r²SCAN predicts that chrome carbide (Pnma) has a log moment slope with log volume of 4.53 and a hydrostatic bulk modulus of 230 GPa. Experiment gives Cr3C2 (Pnma) a bulk modulus of 292 GPa (powder, synchrotron XRD in a diamond anvil cell to 44.5 GPa).